First-principles data

Within revPBE, Zn5Ca (P6/mmm) is found to have a computed band gap E_g of 0.00 eV.
Within LDA, IrMnBr6 (C2/c) is found to have a computed band gap E_g of 0.00 eV.
Within GFN1-xTB (tight binding), GeC3 (P-4m2) is found to have a computed band gap E_g of 3.23 eV.
Within LDA, ZrN(10-10) surface (P63/mmc) (d_slab = 8.2 Å) is found to have a computed band gap E_g of 0.00 eV. Experiment gives bulk ZrN (Fm-3m) a band gap of 0 eV (a metal, no gap).
The (0001) surface of Mo3InTe3 (P63/m) (4.6 Å film) was studied in GGA-PBEsol, where its computed band gap E_g equals 0.00 eV. Measurements on bulk Mo3InTe3 (P63/m) find a band gap of 0 eV (a metal, no gap).
In2SeS (Cm) was studied in LDA, where its computed band gap E_g equals 0.22 eV.
La2SO6(001) surface (C2/c) (d_slab = 16.1 Å) was studied in GGA-PBE (remark: doubtful), where its computed band gap E_g equals 3.83 eV. Measurements on bulk La2SO6 (monoclinic, C2/c) find a band gap of 5.3 eV.
HfO2 (Pca21) was studied in HSE06@PBE, where its computed band gap E_g equals 6.33 eV. When HfO2 (phase not stated) is measured, the band gap is 5.8 eV.